Calculated properties

Ba2PdSe (R-3m) by M05 -> theoretical minimum vertical band gap 1.685 eV
AlBN2 (P3m1), -0.75% biaxial strain in the (0001) plane by PBE0 -> theoretical minimum vertical band gap 7.420 eV
GaSe (Pnnm) by evGW@r2SCAN -> theoretical minimum vertical band gap 2.430 eV, median optical transition energy 4.751 eV [lab value: GaSe (2H epsilon layered hexagonal, P-6m2): smallest direct gap 2.02 eV (300 K, optical absorption)]
Sn2HfGe3Se12 (P1) by TPSSh -> theoretical minimum vertical band gap 1.988 eV
C14H8S6 (P2_1/c), at 1 GPa by HSE06+D3(BJ) (remark: doubtful: the cell isn't fully relaxed) -> theoretical minimum vertical band gap 1.934 eV, directional harmonic mean hole mass ⟨1/mh*⟩⁻¹ 1.864 m_e
Pb2Ga2O5 (Immm) by GW (G₀W₀@HSE06) -> theoretical minimum vertical band gap 3.926 eV
O3-type sodium cobalt oxide, -1% uniaxial strain along [1-100] by WC -> theoretical minimum vertical band gap 0.839 eV
AgBiS2 (silver bismuth disulfide) (R-3m) by HSE06@PBE -> theoretical minimum vertical band gap 1.772 eV